According to r2SCAN, from the Fermi surface, Ti2Sb [I4/mmm] has a mean plasma frequency of 2.07 eV. According to HSE06, TlAg2AlSe4 [I-4] has a calculated Eg of 1.0 eV. At the r2SCAN+rVV10 level, Ca2HgN [Cmcm] shows a volume of 21 Å^3/atom. According to r2SCAN+rVV10, ordered Mg0.5Hg0.5O [R-3m] has a formation energy per atom of -1.7 eV per atom. At the r2SCAN+rVV10, for the best-conducting or the mean polarisation level, YThTe4Cl [I4mm] shows a lowest plasmon excitation energy (polarization-averaged or polarized along the best-conducting direction) of 15.92 eV. At the G0W0 with spin-orbit coupling level, Rb2PtCl4 [P4/mmm] shows a calculated Eg of 4.5 eV. According to linear response in PBEsol, Li3AuH [Pm-3m] has an electron-phonon coupling constant of 0.39. At the r2SCAN level, SrYCuSe3 [Cmcm] shows an averaged effective mass of the heavier carrier type (electron or hole) of 0.91 m₀. According to r2SCAN+rVV10, InTe [C2/m] has a volume of 32 Å^3/atom. In the lab, InTe (Fm-3m) shows a volume of 29.22 Å³/atom (diffraction). At the r2SCAN level, LaAg2Sn2 [I4/mmm] shows a formation energy per atom of -0.5 eV per atom. At the r2SCAN level, Hf3GeO8 [P1] (remark: without LO-TO splitting) shows a top zone-centre optical mode of 791 cm-1. According to Boltzmann equation in PET-MAD, on a structure that the potential relaxed and DFT didn't, Ba2ZnMoO6 [Fm-3m] (temperature: 300) has a Tr(κL)/3 at 300 K (BTE, ML interatomic potential) of 4.40 W/(m K), a lattice thermal conductivity (LTC) along the highest-LTC direction, MLFF-based BTE, 300 K of 4.40 W/(m K), a min. principal κL (300 K, BTE, MLIP) of 4.40 W/(m K), a max-to-min anisotropy ratio of the phonon thermal conductivity at 300 K from BTE calculations with a machine-learned force field of 1.00, an average isotopically pure lattice thermal conductivity at 300 K (BTE, machine-learning potential) of 4.52 W/(m K) and a mean relative phonon linewidth at 300 K (BTE, machine-learning potential) of 2.6 %. According to HSE06, BeUO4 [Cmcm] has a calculated Eg of 3.7 eV. According to r2SCAN+rVV10, NaLiS [P4/nmm] has a net spin moment of 0.0 μB per atom. According to PBEsol with the coupling to phonons, Pa3Te [Pm-3m] has an electronic heat capacity coefficient γel of 12.14 mJ/(mol K²). According to HSE06, RbHg(CO3)F [P-6] has a calculated Eg of 3.4 eV.